{"compound": "wurtzite AlSb", "system": "constrained to the GaSb lattice", "measured": "unstrained AlSb (F-43m): bulk modulus 59.2 GPa (298 K, adiabatic)", "method": "PET-MAD-S 1.6+D3(BJ) (machine-learned potential)", "compression modulus [GPa]": 58}
{"compound": "AlScO3", "space_group": "P3m1", "measured": "AlScO3 (GdFeO3-type perovskite, Pnma): bulk modulus 218 GPa (isothermal, from high-pressure compression)", "method": "MACE-MPA-0 (machine-learned potential)", "compression modulus [GPa]": 87}
{"compound": "Ti2N2O", "space_group": "Cmc21", "method": "DFT (PBE)", "compression modulus [GPa]": 102}
{"compound": "La3Sn", "space_group": "Pm-3m, no. 221", "method": "PBE+D3(BJ)", "compression modulus [GPa]": 47}
{"compound": "Ta5CrC3Si3", "space_group": "Cm, no. 8", "method": "SevenNet-0 (machine-learned potential)", "compression modulus [GPa]": 214}
{"compound": "Ga4PAs2Sb", "space_group": "I-42m, no. 121", "method": "DFT (PBEsol)", "compression modulus [GPa]": 68}
{"compound": "Hf3SnO8", "space_group": "P-43m, no. 215", "method": "MACE-MPA-0+D3(BJ) (machine-learned potential)", "compression modulus [GPa]": 229}
{"compound": "InP", "space_group": "P63mc, no. 186", "system": "constrained to the InAs lattice", "measured": "unstrained InP (zincblende, F-43m): bulk modulus 72 GPa", "method": "DFT-LDA", "compression modulus [GPa]": 39}
{"compound": "In4TeSe2S", "space_group": "P3m1, no. 156", "method": "PBE+D3(BJ)", "compression modulus [GPa]": 27}
{"compound": "In4Se3S", "space_group": "R3m, no. 160", "method": "PET-OMat-S+D3(BJ) (machine-learned potential)", "compression modulus [GPa]": 25}
{"compound": "HgBe4Te5", "space_group": "I-4m2, no. 119", "method": "SevenNet-l3i5 (machine-learned potential)", "compression modulus [GPa]": 44}
{"compound": "cubic LuH2", "method": "DFT-LDA", "compression modulus [GPa]": 105}
{"compound": "CuGaO2", "space_group": "P-6m2, no. 187", "measured": "CuGaO2 (delafossite, R-3m): bulk modulus 202 GPa (powder)", "method": "MACE-MPA-0 (machine-learned potential)", "compression modulus [GPa]": 144}
{"compound": "CdHg3Te4", "space_group": "P-43m", "method": "DFT-LDA", "compression modulus [GPa]": 51}
{"compound": "BiSbSeTe2", "space_group": "R3m, no. 160", "method": "PET-OMat-S+D3(BJ) (machine-learned potential)", "compression modulus [GPa]": 43}
{"compound": "W2BSi", "space_group": "P-6m2, no. 187", "system": "constrained to the W2CSi lattice", "method": "PET-MAD-S 1.6 (machine-learned potential)", "compression modulus [GPa]": 283}
{"compound": "Mg3Zn2CdSe6", "space_group": "P31m, no. 157", "method": "PBEsol+U", "compression modulus [GPa]": 53}
{"compound": "SrCu2S2", "space_group": "I4/mmm, no. 139", "system": "constrained to the BaCu2S2 lattice", "method": "r2SCAN meta-GGA", "compression modulus [GPa]": 54}
{"compound": "Ti4IrCu3", "space_group": "P4/mmm, no. 123", "method": "MACE-MPA-0 (machine-learned potential)", "compression modulus [GPa]": 136}
{"compound": "PtNiCu2", "space_group": "C2/m, no. 12", "method": "PET-OMat-S (machine-learned potential)", "compression modulus [GPa]": 183}
{"compound": "BaPbSn2O6", "space_group": "P4/mmm", "method": "MACE-MPA-0 (machine-learned potential)", "compression modulus [GPa]": 137}
{"compound": "TiHf2NbSi8", "space_group": "Pmm2, no. 25", "method": "MACE-MPA-0 (machine-learned potential)", "compression modulus [GPa]": 159}
{"compound": "In2GaAlAs4", "space_group": "P3m1", "method": "PET-OMat-S (machine-learned potential)", "compression modulus [GPa]": 54}
{"compound": "MgCdZn2O4", "space_group": "P3m1, no. 156", "method": "DFT (PBE)", "compression modulus [GPa]": 113}
{"compound": "MoSn3S8", "space_group": "R-3m, no. 166", "method": "PET-OMat-S (machine-learned potential)", "remark": "not the ground state", "compression modulus [GPa]": 33}
{"compound": "NbO", "space_group": "Pm-3m, no. 221", "method": "DFT-LDA", "compression modulus [GPa]": 280}
{"compound": "ZrNb2IrSi4", "space_group": "Pm", "method": "PET-OMat-S (machine-learned potential)", "compression modulus [GPa]": 171}
{"compound": "HfZrCN", "space_group": "P3m1, no. 156", "method": "PET-OMAD-S (machine-learned potential)", "compression modulus [GPa]": 212}
{"compound": "CuCdZn4O6", "space_group": "Cm, no. 8", "method": "SevenNet-l3i5 (machine-learned potential)", "compression modulus [GPa]": 115}
{"compound": "InGaSb2", "space_group": "P3m1, no. 156", "method": "PET-OMAD-S (machine-learned potential)", "compression modulus [GPa]": 44}
{"compound": "HfSnS4", "space_group": "Pc, no. 7", "method": "MACE-MPA-0 (machine-learned potential)", "compression modulus [GPa]": 50}
{"compound": "TiPt2PdSi4", "space_group": "Pm, no. 6", "method": "PET-OMat-S (machine-learned potential)", "compression modulus [GPa]": 147}